{"compound": "W2SSe3", "space_group": "P3m1", "method": "r2SCAN+SOC", "theoretical band-gap energy [eV]": 0.85}
{"compound": "NbMnCo₃Cu₃", "space_group": "P-4m2, #115", "method": "DFT-PBE", "theoretical band-gap energy [eV]": 0.00}
{"compound": "SnSi₃Ge₄", "space_group": "Amm2, #38", "system": "(001)-plane biaxial strain: +2.4%", "method": "WC", "theoretical band-gap energy [eV]": 0.00}
{"compound": "Sn₂SbPCl₂", "system": "2D sheet, in the unit cell of Sn₂AsPCl₂", "method": "HSE06@PBE", "theoretical band-gap energy [eV]": 1.48}
{"compound": "InGaAlN₃", "space_group": "Cmc2₁, #36", "system": "under 2.5 GPa", "method": "HSE06@PBE", "theoretical band-gap energy [eV]": 2.66}
{"compound": "Pb₂TiSnO₆", "space_group": "Fm-3m, #225", "system": "ε_[110] = +2%, uniaxial", "method": "mBJ", "theoretical band-gap energy [eV]": 3.11}
{"compound": "NbSeS", "system": "sheet, on the lattice of MoSeS", "method": "GFN1-xTB (tight binding)", "theoretical band-gap energy [eV]": 0.00}
{"compound": "ScAl2BSb4", "space_group": "P3m1", "method": "MS2", "theoretical band-gap energy [eV]": 0.00}
{"compound": "CoIr₂", "space_group": "P-3m1, #164", "system": "under biaxial strain of +3% in the (0001) plane, other dimensions fixed", "method": "DFT-r2SCAN", "theoretical band-gap energy [eV]": 0.00}
{"compound": "AlBP₂", "space_group": "R3m, #160", "method": "PBEsol+D3(BJ)", "theoretical band-gap energy [eV]": 0.21}
{"compound": "rock-salt PbTe", "space_group": "Fm-3m", "experimental value": "band gap 0.31 eV (cubic, 298 K)", "method": "GW (G₀W₀@LDA)", "theoretical band-gap energy [eV]": 1.08}
{"compound": "V", "space_group": "Im-3m", "system": "+1.5% biaxial strain in the (110) plane", "experimental value": "unstrained V (Im-3m): band gap 0 eV (a metal, no gap)", "method": "DFT-PBE", "theoretical band-gap energy [eV]": 0.00}